Computed values

crystal, symmetry, case, observed, functional, remark, highest Γ-point phonon frequency [cm-1]
HfCo2Ag, P4/mmm, on the lattice of HfCo2Cu, -, BEEF-vdW, without LO-TO splitting, 271
MgLaY, "I4mm, no. 107", -, -, GGA-PBEsol, without LO-TO splitting, 203
LaScNi2Sn2, "P-3m1, no. 164", applied [11-20]–[0001] shear of +1.5%, -, r²SCAN, without LO-TO splitting, 231
TaAu5, "C2/m, no. 12", -1.5% biaxial strain parallel to (001), -, GGA-PBEsol, without LO-TO splitting, 166
FeGa2O4, "P-3m1, no. 164", -, -, r2SCAN+rVV10, without LO-TO splitting, 706
NbW2S4Te2, "Cm, no. 8", at p = 4.5 GPa, -, rVV10, without LO-TO splitting, 384
Na2CdZn3AlGaTe8, "P1, no. 1", -, -, MACE-MPA-0 (machine-learned potential), without LO-TO splitting, 296
BaTl2Te4, Cccm, -, -, GGA-PBEsol, without LO-TO splitting, 149
germanium phosphide, "R3m, no. 160", -, "GeP (C2/m): highest zone-centre phonon = 375 cm⁻¹ (single crystal, polarised Raman)", r2SCAN+rVV10, without LO-TO splitting, 379
MgScGe2, P4/mmm, -, -, HSE, without LO-TO splitting, 274
YBiO2I2, "P4mm, no. 99", -, -, HSE06+D3(BJ), without LO-TO splitting, 490
MoVB4, Immm, -, -, PET-OMat-S (machine-learned potential), without LO-TO splitting, 864
SrMg3Cu2, "P6/mmm, no. 191", -, -, PET-OMat-S (machine-learned potential), without LO-TO splitting, 318
ZrPt2Zn, "P4/mmm, no. 123", -, -, r²SCAN, without LO-TO splitting, 209
In3Ga5P2As6, "R3m, no. 160", -, -, r²SCAN, without LO-TO splitting, 363
TaPt, Pmma, +1% uniaxial strain along [001], -, r²SCAN, without LO-TO splitting, 178
Rb2LiBi, Cmcm, "+2% biaxial strain in the (001) plane, other dimensions held", -, PET-OMat-S (machine-learned potential), without LO-TO splitting, 379
BaBiAs, "P21/m, no. 11", -, -, SevenNet-0 (machine-learned potential), doubtful; without LO-TO splitting, 160
MoPd, Pmma, -, -, MACE-MPA-0 (machine-learned potential), without LO-TO splitting, 196
ordered AlAs0.2Sb0.8, "I-4, no. 82", at p = 1.5 GPa, -, r²SCAN, without LO-TO splitting, 341
silver tetrathiophosphate, "Pmn21, no. 31", -, -, MACE-MPA-0 (machine-learned potential), without LO-TO splitting, 471
ordered Cd0.6Hg0.4Se, "R3m, no. 160", -1% biaxial strain parallel to (10-10), -, PET-OMat-S (machine-learned potential), without LO-TO splitting, 181
Pb3Ga2O6, I4/mmm, -, -, SevenNet-0 (machine-learned potential), without LO-TO splitting, 530
magnesium tin nitride, "I-42d, no. 122", -, -, GGA-PBEsol, without LO-TO splitting, 639
CsRbTeF6, P3, +0.5% biaxial strain in the (0001) plane, -, GGA-PBEsol, without LO-TO splitting, 504
BAl3Sb4, "R3m, no. 160", at p = 1.5 GPa, -, r²SCAN, without LO-TO splitting, 554
Mg2Zn3O5, I-4m2, -1% biaxial strain in the (001) plane, -, GGA-PBEsol, without LO-TO splitting, 621
Mg5OTe4, "I-4m2, no. 119", -, -, MACE-MPA-0 (machine-learned potential), without LO-TO splitting, 354
tetragonal zircon BVO, -, -0.8% biaxial strain parallel to (001), unstrained BiVO4 (I41/amd): highest zone-centre phonon = 858 cm⁻¹ (Raman), GGA-PBEsol, without LO-TO splitting, 869
Fe2Pd3Zn, "P4/mmm, no. 123", -, -, GGA-PBEsol, without LO-TO splitting, 254
Hg3BiClI2, "Pm, no. 6", -, -, LDA+SOC, without LO-TO splitting, 213
Al2GaAs3, "R3, no. 146", in the Al2GaP3 lattice, -, r²SCAN, without LO-TO splitting, 412